ScTlF$_6$ [R$\bar{3}$] by DFT (r2SCAN) (remark: doubtful: two programs disagree under PBEsol) => lattice constant a 5.369 Å, lattice constant c 14.71 Å
GeSiC$_3$ [R$\bar{3}$m] by r²SCAN+rVV10 => lattice constant a 3.061 Å, lattice constant c 37.95 Å, density 4.424 g/cm³, mean distance to the nearest neighbour 1.739 Å
Li$_4$Rb$_2$KCsTe$_4$ [I4mm], +1.5% biaxial strain in the (001) plane by DFT (r2SCAN) => lattice constant a 7.115 Å, lattice constant c 15.83 Å, density 3.651 g/cm³, mean distance to the nearest neighbour 3.145 Å, shortest distance from Cs to its first shell of neighbours 3.732 Å, longest distance from Cs to its first shell of neighbours 3.794 Å
Mn$_2$Fr$_2$BrCl$_5$ [Amm2], +0.8% uniaxial strain along [100] by hybrid DFT (HSE06) (remark: not the ground state) => lattice constant a 6.436 Å, lattice constant b 7.599 Å, lattice constant c 13.12 Å, density 4.207 g/cm³, mean distance to the nearest neighbour 2.809 Å, shortest distance from Br to its first shell of neighbours 2.723 Å
zinc-blende CdTe [F-43m], -1% biaxial strain in the (111) plane by DFT (r2SCAN) => lattice constant a 6.533 Å, density 5.719 g/cm³, mean distance to the nearest neighbour 2.827 Å, shortest distance from Te to its first shell of neighbours 2.827 Å, longest distance from Te to its first shell of neighbours 2.835 Å, strain normal to the (111) plane 0.817 %; vs experiment: unstrained CdTe (F-43m): a = 6.481 Å; unstrained CdTe (zincblende, F-43m): density 5.87 g/cm³
ZrHf$_2$S$_3$Se$_3$ [P3m1], at 0.5 GPa by HSE06+D3 => lattice constant a 3.680 Å, lattice constant c 18.24 Å, density 6.066 g/cm³, mean distance to the nearest neighbour 2.593 Å, shortest distance from Hf to its first shell of neighbours 2.545 Å, longest distance from Hf to its first shell of neighbours 2.646 Å
BaCu3O4 [Cmmm] by DFT (r2SCAN) => lattice constant a 5.508 Å, lattice constant b 10.97 Å, lattice constant c 3.954 Å, density 5.447 g/cm³, mean distance to the nearest neighbour 2.029 Å, shortest distance from Ba to its first shell of neighbours 2.809 Å; vs experiment: a = 5.54, b = 10.97, c = 3.94 Å (diffraction, on the paper's own axes)
Al$_3$InSb$_2$As$_2$ [Cm], +0.8% biaxial strain in the (010) plane by DFT (r2SCAN) => lattice constant a 14.30 Å, lattice constant b 4.234 Å, lattice constant c 7.424 Å, density 4.419 g/cm³, mean distance to the nearest neighbour 2.567 Å, shortest distance from Sb to its first shell of neighbours 2.612 Å
alpha-AgGaO2 [R-3m], at 2.5 GPa by DFT (r2SCAN) => lattice constant a 2.973 Å, lattice constant c 18.57 Å, density 7.343 g/cm³, mean distance to the nearest neighbour 2.015 Å, shortest distance from Ga to its first shell of neighbours 1.990 Å, longest distance from Ga to its first shell of neighbours 1.990 Å; vs experiment: AgGaO2 (3-layer polytype, R-3m) at ambient pressure: a = 2.989, c = 18.523 Å (powder XRD)
Be$_4$SO$_3$ [Amm2], +1% biaxial strain in the (001) plane by DFT (r2SCAN) => lattice constant a 2.924 Å, lattice constant b 6.752 Å, lattice constant c 7.308 Å, density 2.672 g/cm³, mean distance to the nearest neighbour 1.697 Å, shortest distance from Be to its first shell of neighbours 1.598 Å
Al$_9$Y$_2$La [R$\bar{3}$m] by DFT (r2SCAN) => lattice constant a 5.613 Å, lattice constant c 26.33 Å, density 3.881 g/cm³, mean distance to the nearest neighbour 2.838 Å
Zn$_4$HgSeTe$_4$ [Cm], +0.75% biaxial strain in the (001) plane by hybrid DFT (HSE06) => lattice constant a 22.75 Å, lattice constant b 4.369 Å, lattice constant c 6.076 Å, density 6.003 g/cm³, mean distance to the nearest neighbour 2.614 Å, shortest distance from Te to its first shell of neighbours 2.652 Å